| formula | symmetry | method | result | observed |
|---|---|---|---|---|
| MgCuAs | P63mc | DFT-r2SCAN | cell volume per atom 17.4 Å^3/atom | MgCuAs (P4/nmm): volume 16.31 Å³/atom (diffraction) |
| wurtzite copper hydride | - | DFT-r2SCAN | cell volume per atom 7.9 Å^3/atom | volume 8.36 Å³/atom (diffraction) |
| CdPd2F6 | P21212 | DFT-r2SCAN | net spin moment 0.00 μB/atom | - |
| Y(OH)F2·H2O | P21/c | r2SCAN+rVV10 | net spin moment 0.00 μB/atom | - |
| AlSi3As | Cc | HSEsol | cell volume per atom 21.3 Å^3/atom | - |
| La5Lu3Hf8O28 | Pm | r2SCANh | calculated band-gap energy (incl. SOC) 5.45 eV; mass per unit volume 8.75 g/cm3; E_compound − E_competing phases 42 meV per atom | - |
| FeBr3 | R-3 | r2SCAN+U+rVV10 | maximum local magnetic moment 4.00 Bohr magnetons; magnetization 0.00 T; energy gain of the FM state over the most stable alternative spin configuration -7 meV per magnetic atom | ordered moment 4.9 μB (single crystal, for Fe, 4.8 K, single-crystal neutron diffraction) |
| K4BeP2 | R-3m | r2SCAN+rVV10 | cell volume per atom 31.6 Å^3/atom | volume 32.36 Å³/atom (diffraction) |